First-principles data

formula	space group	case	experiment	functional	remark	result
Ti2Ni2GeSb	I-42d	absolute temperature 600 K	-	r²SCAN	metallic, and in good metals electrons carry most of the heat; the lattice part leaves out scattering by electrons, so may be too high	phonon thermal conductivity 4.8 W m⁻¹ K⁻¹; isotope-pure lattice thermal conductivity (LTC) 4.8 W m⁻¹ K⁻¹; κ_lat (grain size 100 nm) 3.5 W m⁻¹ K⁻¹; thermal diffusivity α (lattice only) 1.9 mm²/s; volumetric heat capacity at constant volume 2.54 MJ/(m³ K); heat-capacity-weighted anharmonic linewidth (% of frequency) 1.3
Zn2AlCr3Se8	R-3m	absolute temperature 600 K	-	r²SCAN	-	κ_lat (a axis) 5.5 W m⁻¹ K⁻¹; lattice thermal conductivity along [010] 5.5 W m⁻¹ K⁻¹; lattice thermal conductivity κ_l in the c direction 5.3 W m⁻¹ K⁻¹
Gd2TiO5	P21/c	at 600 K	-	r²SCAN	-	phonon thermal conductivity 1.8 W m⁻¹ K⁻¹; isotope-pure lattice thermal conductivity (LTC) 1.8 W m⁻¹ K⁻¹; κ_lat (grain size 100 nm) 1.5 W m⁻¹ K⁻¹; thermal diffusivity α (lattice only) 0.66 mm²/s; volumetric heat capacity at constant volume 2.68 MJ/(m³ K); heat-capacity-weighted anharmonic linewidth (% of frequency) 5.8
CoAsO4	I41md	absolute temperature 600 K	-	r²SCAN+U	-	κ_lat (a axis) 12 W m⁻¹ K⁻¹; lattice thermal conductivity along [010] 12 W m⁻¹ K⁻¹; lattice thermal conductivity κ_l in the c direction 23 W m⁻¹ K⁻¹
Rb2Sn(IO3)6	R-3	absolute temperature 300 K	-	r²SCAN	-	phonon thermal conductivity 1.3 W m⁻¹ K⁻¹; isotope-pure lattice thermal conductivity (LTC) 1.3 W m⁻¹ K⁻¹; κ_lat (grain size 100 nm) 1.1 W m⁻¹ K⁻¹; thermal diffusivity α (lattice only) 0.64 mm²/s; volumetric heat capacity at constant volume 1.98 MJ/(m³ K); heat-capacity-weighted anharmonic linewidth (% of frequency) 2.9
Ba3MgSi2	Ibam	absolute temperature 300 K	-	r²SCAN	-	phonon thermal conductivity 1.5 W m⁻¹ K⁻¹; isotope-pure lattice thermal conductivity (LTC) 1.5 W m⁻¹ K⁻¹; κ_lat (grain size 100 nm) 1.1 W m⁻¹ K⁻¹; thermal diffusivity α (lattice only) 1.3 mm²/s; volumetric heat capacity at constant volume 1.14 MJ/(m³ K); heat-capacity-weighted anharmonic linewidth (% of frequency) 2.2
GaCrSnO6	P42nm	absolute temperature 600 K	-	r²SCAN+U	-	phonon thermal conductivity 3.3 W m⁻¹ K⁻¹; isotope-pure lattice thermal conductivity (LTC) 3.3 W m⁻¹ K⁻¹; κ_lat (grain size 100 nm) 3.0 W m⁻¹ K⁻¹; thermal diffusivity α (lattice only) 0.91 mm²/s; volumetric heat capacity at constant volume 3.66 MJ/(m³ K); heat-capacity-weighted anharmonic linewidth (% of frequency) 6.8
Cu2ScO4	C2/c	absolute temperature 300 K	-	r²SCAN	-	phonon thermal conductivity 13 W m⁻¹ K⁻¹; isotope-pure lattice thermal conductivity (LTC) 13 W m⁻¹ K⁻¹; κ_lat (grain size 100 nm) 8.5 W m⁻¹ K⁻¹; thermal diffusivity α (lattice only) 4.0 mm²/s; volumetric heat capacity at constant volume 3.20 MJ/(m³ K); heat-capacity-weighted anharmonic linewidth (% of frequency) 1.1
Sm2MnTiO6	P21/c	at 600 K	-	r²SCAN+U	-	phonon thermal conductivity 2.2 W m⁻¹ K⁻¹; isotope-pure lattice thermal conductivity (LTC) 2.2 W m⁻¹ K⁻¹; κ_lat (grain size 100 nm) 1.8 W m⁻¹ K⁻¹; thermal diffusivity α (lattice only) 0.67 mm²/s; volumetric heat capacity at constant volume 3.21 MJ/(m³ K); heat-capacity-weighted anharmonic linewidth (% of frequency) 7.1
Ni2FeNbO6	R3	at 300 K	-	r²SCAN+U	-	κ_lat (a axis) 8.6 W m⁻¹ K⁻¹; lattice thermal conductivity along [010] 8.6 W m⁻¹ K⁻¹; lattice thermal conductivity κ_l in the c direction 8.5 W m⁻¹ K⁻¹
double perovskite La2MgSnO6	-	absolute temperature 300 K	-	r²SCAN	-	κ_lat (a axis) 5.0 W m⁻¹ K⁻¹; lattice thermal conductivity along [010] 4.2 W m⁻¹ K⁻¹; lattice thermal conductivity κ_l in the c direction 4.8 W m⁻¹ K⁻¹
Sr6TeSe5	C2/m	absolute temperature 300 K	-	r²SCAN+rVV10	-	phonon thermal conductivity 7.3 W m⁻¹ K⁻¹; isotope-pure lattice thermal conductivity (LTC) 7.5 W m⁻¹ K⁻¹; κ_lat (grain size 100 nm) 4.8 W m⁻¹ K⁻¹; thermal diffusivity α (lattice only) 5.7 mm²/s; volumetric heat capacity at constant volume 1.28 MJ/(m³ K); heat-capacity-weighted anharmonic linewidth (% of frequency) 0.76
AuGaS2	R-3m	absolute temperature 600 K	-	r²SCAN	-	κ_lat (a axis) 2.5 W m⁻¹ K⁻¹; lattice thermal conductivity along [010] 2.5 W m⁻¹ K⁻¹; lattice thermal conductivity κ_l in the c direction 5.2 W m⁻¹ K⁻¹
spodiosite-type Ca2(AsO4)Cl	-	absolute temperature 600 K	-	r²SCAN	-	phonon thermal conductivity 1.4 W m⁻¹ K⁻¹; isotope-pure lattice thermal conductivity (LTC) 1.4 W m⁻¹ K⁻¹; κ_lat (grain size 100 nm) 1.4 W m⁻¹ K⁻¹; thermal diffusivity α (lattice only) 0.57 mm²/s; volumetric heat capacity at constant volume 2.49 MJ/(m³ K); heat-capacity-weighted anharmonic linewidth (% of frequency) 6.0
NaAg3HfSe4	P-43m	absolute temperature 300 K	-	r²SCAN+rVV10	-	phonon thermal conductivity 0.59 W m⁻¹ K⁻¹; isotope-pure lattice thermal conductivity (LTC) 0.59 W m⁻¹ K⁻¹; κ_lat (grain size 100 nm) 0.49 W m⁻¹ K⁻¹; thermal diffusivity α (lattice only) 0.40 mm²/s; volumetric heat capacity at constant volume 1.47 MJ/(m³ K); heat-capacity-weighted anharmonic linewidth (% of frequency) 6.4
epsilon-W2C	-	absolute temperature 600 K	-	r²SCAN	metallic, and in good metals electrons carry most of the heat; by r2SCAN, their part is 16 W/(m K) at 300 K; the lattice part leaves out scattering by electrons, so may be too high	κ_lat (a axis) 6.4 W m⁻¹ K⁻¹; lattice thermal conductivity along [010] 6.4 W m⁻¹ K⁻¹; lattice thermal conductivity κ_l in the c direction 5.7 W m⁻¹ K⁻¹
Sr2SnO(PO4)2	C2/c	absolute temperature 600 K	-	r²SCAN	-	κ_lat (a axis) 1.4 W m⁻¹ K⁻¹; lattice thermal conductivity along [010] 1.1 W m⁻¹ K⁻¹; lattice thermal conductivity κ_l in the c direction 1.2 W m⁻¹ K⁻¹
NiMn2O8	P-3	absolute temperature 300 K	-	r²SCAN+U+rVV10	-	κ_lat (a axis) 3.9 W m⁻¹ K⁻¹; lattice thermal conductivity along [010] 3.9 W m⁻¹ K⁻¹; lattice thermal conductivity κ_l in the c direction 1.3 W m⁻¹ K⁻¹
Sm3WO6(BO3)	P63	absolute temperature 600 K	-	r²SCAN	-	κ_lat (a axis) 1.7 W m⁻¹ K⁻¹; lattice thermal conductivity along [010] 1.7 W m⁻¹ K⁻¹; lattice thermal conductivity κ_l in the c direction 1.9 W m⁻¹ K⁻¹
Ba4Ga2Te2S5	P4/mbm	absolute temperature 300 K	-	r²SCAN+rVV10	-	phonon thermal conductivity 1.9 W m⁻¹ K⁻¹; isotope-pure lattice thermal conductivity (LTC) 1.9 W m⁻¹ K⁻¹; κ_lat (grain size 100 nm) 1.3 W m⁻¹ K⁻¹; thermal diffusivity α (lattice only) 1.4 mm²/s; volumetric heat capacity at constant volume 1.39 MJ/(m³ K); heat-capacity-weighted anharmonic linewidth (% of frequency) 1.9
Ba4FeRuO8	Cmmm	at 300 K	-	r²SCAN+U	-	κ_lat (a axis) 5.5 W m⁻¹ K⁻¹; lattice thermal conductivity along [010] 4.1 W m⁻¹ K⁻¹; lattice thermal conductivity κ_l in the c direction 5.4 W m⁻¹ K⁻¹
MgBe2N2	P-3m1	absolute temperature 600 K	-	r²SCAN	-	κ_lat (a axis) 21 W m⁻¹ K⁻¹; lattice thermal conductivity along [010] 21 W m⁻¹ K⁻¹; lattice thermal conductivity κ_l in the c direction 12 W m⁻¹ K⁻¹
LaAs2	P21/c	absolute temperature 300 K	-	r²SCAN+rVV10	-	phonon thermal conductivity 4.6 W m⁻¹ K⁻¹; isotope-pure lattice thermal conductivity (LTC) 4.6 W m⁻¹ K⁻¹; κ_lat (grain size 100 nm) 3.0 W m⁻¹ K⁻¹; thermal diffusivity α (lattice only) 2.9 mm²/s; volumetric heat capacity at constant volume 1.59 MJ/(m³ K); heat-capacity-weighted anharmonic linewidth (% of frequency) 1.0
CaPt(BO3)2	R-3	absolute temperature 600 K	-	r²SCAN	-	κ_lat (a axis) 8.7 W m⁻¹ K⁻¹; lattice thermal conductivity along [010] 8.7 W m⁻¹ K⁻¹; lattice thermal conductivity κ_l in the c direction 3.6 W m⁻¹ K⁻¹
MgZn3(CO3)4	R-3	absolute temperature 300 K	-	r²SCAN	-	κ_lat (a axis) 4.7 W m⁻¹ K⁻¹; lattice thermal conductivity along [010] 4.7 W m⁻¹ K⁻¹; lattice thermal conductivity κ_l in the c direction 5.0 W m⁻¹ K⁻¹
V2OF4	C2/c	absolute temperature 300 K	-	r²SCAN+U	-	κ_lat (a axis) 7.7 W m⁻¹ K⁻¹; lattice thermal conductivity along [010] 7.7 W m⁻¹ K⁻¹; lattice thermal conductivity κ_l in the c direction 10 W m⁻¹ K⁻¹
Zr2Pt2GaBi	I-42d	absolute temperature 600 K	-	r²SCAN	-	κ_lat (a axis) 4.3 W m⁻¹ K⁻¹; lattice thermal conductivity along [010] 4.3 W m⁻¹ K⁻¹; lattice thermal conductivity κ_l in the c direction 4.1 W m⁻¹ K⁻¹
BeAl2SiN4	I-42m	absolute temperature 600 K	-	r²SCAN	-	κ_lat (a axis) 40 W m⁻¹ K⁻¹; lattice thermal conductivity along [010] 40 W m⁻¹ K⁻¹; lattice thermal conductivity κ_l in the c direction 46 W m⁻¹ K⁻¹
Ba4CoRe2O12	R-3m	at 300 K	-	r²SCAN+U	-	κ_lat (a axis) 3.4 W m⁻¹ K⁻¹; lattice thermal conductivity along [010] 3.4 W m⁻¹ K⁻¹; lattice thermal conductivity κ_l in the c direction 2.4 W m⁻¹ K⁻¹
double perovskite Sr2ZnUO6	-	absolute temperature 300 K	-	r²SCAN	-	κ_lat (a axis) 2.6 W m⁻¹ K⁻¹; lattice thermal conductivity along [010] 2.4 W m⁻¹ K⁻¹; lattice thermal conductivity κ_l in the c direction 2.7 W m⁻¹ K⁻¹
Sc2O3	R-3c	absolute temperature 300 K	Sc2O3 (Ia-3): thermal conductivity 17 W/(m K) (polycrystal, 300 K), thermal conductivity 18 W/(m K) (295 K)	r²SCAN	-	κ_lat (a axis) 16 W m⁻¹ K⁻¹; lattice thermal conductivity along [010] 16 W m⁻¹ K⁻¹; lattice thermal conductivity κ_l in the c direction 16 W m⁻¹ K⁻¹
MgInGaS4	I-4	absolute temperature 300 K	-	r²SCAN	-	phonon thermal conductivity 8.2 W m⁻¹ K⁻¹; isotope-pure lattice thermal conductivity (LTC) 8.3 W m⁻¹ K⁻¹; κ_lat (grain size 100 nm) 4.1 W m⁻¹ K⁻¹; thermal diffusivity α (lattice only) 5.2 mm²/s; volumetric heat capacity at constant volume 1.57 MJ/(m³ K); heat-capacity-weighted anharmonic linewidth (% of frequency) 0.93